Simulation summary

Li2SrCa2 (P42/mnm) | PBE | heat of formation: 0.00 eV per atom
Ag3SbS4 (Pmn21) | r2SCAN | atomic volume: 24.2 Å³/atom
Li2SrH4 (Cmmm) | G₀W₀@r2SCAN | calculated smallest vertical QP gap minus fundamental QP gap (G₀W₀ without e–h interaction): 0.50 eV
Rb5AuBi2 (C2/m) | r2SCAN+rVV10 | magnetic moment per atom: 0.00 μB/atom
AuCrO2 (R-3m) | r2SCAN+U | theoretical density: 9.67 g/cc | formation energy ΔEcp relative to the most competing phases: -19 meV/atom
PbI2 (P-62m) | PBE | atomic volume: 37.4 Å³/atom [experiment: PbI2 (R-3m): volume 41.84 Å³/atom (diffraction)]
SrAl2TeSe3 (C2) | HSEsol | calculated min. direct gap: 3.54 eV | calculated SOC-corrected band gap: 3.30 eV | theoretical density: 4.35 g/cc | formation energy ΔEcp relative to the most competing phases: 33 meV/atom
plumboselite (Pb3O2(SeO3)) | r2SCAN+rVV10 | theoretical density: 8.02 g/cc | cohesive energy: 4.12 eV per atom [experiment: density 7.98 g/cm³ (orthorhombic, X-ray density)]
Cs2CaScI6 (P-6m2) | HSE06 | calculated E_gap: 1.26 eV
MnH2 (I4/mmm), transition: Curie | PBE force theorem | Curie-Weiss temperature ΘCW from force-theorem exchange parameters: 1340 K | magnon bandwidth from the magnetic force theorem: 570 meV | spin-wave stiffness constant (magnetic force theorem): 410 meV Å²
Sn2P2Se6 (Pc) | HSE06 | calculated E_gap: 2.00 eV [experiment: band gap 2.0 eV (77 K)]
Ba2Co2Al2F3 (P4/nmm), ISPIN = 1 | r2SCAN | atomic volume: 18.1 Å³/atom
FeAsO4 (Pmn21) | r2SCAN+U | heat of formation: -1.49 eV per atom [experiment: FeAsO4 (P21/c): formation enthalpy -899 kJ/mol (298.15 K, calorimetry)]
Tl2HgGeTe4 (I-42m) | PBEsol, quasi-harmonic to first order | average linear thermal expansion coefficient at 300 K (PBEsol): 27.6 10⁻⁶/K | GGA-PBEsol mean Grüneisen coefficient at 300 K: 1.55 | PBEsol temperature derivative of pressure at constant volume at 300 K: 2.09 MPa/K
Cs3As (P63/m) | r2SCAN+rVV10 | theoretical density: 3.87 g/cc | formation energy ΔEcp relative to the most competing phases: 25 meV/atom | cohesive energy: 1.79 eV per atom | DOS(EF): 0.23 per eV per atom
GdRh4Pb (F-43m) | r2SCAN | heat of formation: -0.40 eV per atom
Sr4Sn3VO12 (P21/c) | r2SCAN+U (remark: the magnetic order is undecided) | magnetic moment per atom: 0.05 μB/atom
Cs2AlH3 (P63mc) | r2SCAN | magnetic moment per atom: 0.00 μB/atom
Pt2Ga3 (P-3m1) | r2SCAN | atomic volume: 16.4 Å³/atom [experiment: volume 15.95 Å³/atom (diffraction)]
NaCuO (I4/mmm) | HSE06 | calculated min. direct gap: 2.83 eV
Ce2PdIn8 (P4/mmm) | PBE | theoretical density: 7.83 g/cc | formation energy ΔEcp relative to the most competing phases: -13 meV/atom | cohesive energy: 3.25 eV per atom | DOS(EF): 1.19 per eV per atom
CsKAgSb (P21/m) | r2SCAN+rVV10 | magnetic moment per atom: 0.00 μB/atom
MgCrSiO4 (Imma), transition: Néel | r2SCAN+rVV10 fit to orders | Weiss constant from a fit to ordered spin states: -659 K | magnon bandwidth W from a fit to the energies of magnetic configurations: 83 meV | spin-wave velocity vsw from exchange constants fitted to different magnetic orders: 33.8 km s⁻¹
YNi3B (Pm-3m) | r2SCAN | heat of formation: -0.36 eV per atom